* PrFe2GaP (I4mm): LDA (remark: doubtful) DOS near EF (about ±0.2 eV) 0.694 states/eV per atom
* Pt4As7Sb (#146): PBEsol mass density 10.70 g cm⁻³, mean nearest-neighbour (NN) spacing 2.471 Å, unit-cell parameter a 8.607 Å, lattice parameter c 10.35 Å, average distance from the As site to its 4 nearest neighbors 2.501 Å
* Ag3SI (R32): PBE volume per atom 25 Å³/atom; vs lab value: Ag3SI (R3): volume = 23.06 Å³/atom (diffraction)
* Sc2TiN2O2 (#187): PBEsol electron band mass 0.73 m₀
* PbNi2O3 (#65), at 6 GPa: WC magnetic moment per atom 0.1 μB/atom
* Lu2Fe3Si5 (#72): PET-OMat-S (machine-learned potential) lowest Γ-point phonon frequency excluding acoustic modes (imaginary reported as negative) 82.02 cm⁻¹
* SnO (tin monoxide) (#31): LDA lowest Γ-point phonon frequency excluding acoustic modes (imaginary reported as negative) 99.58 cm⁻¹
* BaZrPCl (R3m): PET-OMat-S (machine-learned potential) volume per atom 26 Å³/atom
* Mn3Co3Ni4 (#99): MEAM (force field) volume per atom 11 Å³/atom
* HgSnS3 (R-3): PBE+D3(BJ) calculated electronic band gap 0.6 eV
* PtAgCuAl (#47): PBE unit-cell parameter a 3.634 Å, b lattice parameter 3.900 Å, lattice parameter c 4.179 Å, mass density 11.03 g cm⁻³, mean nearest-neighbour (NN) spacing 2.665 Å
* Sc2InAlN4 (#12), +4.5% shear strain between [010] and [100]: PBE E_strained − E_unstrained 5.669 meV/atom, shearing stress 3.641 GPa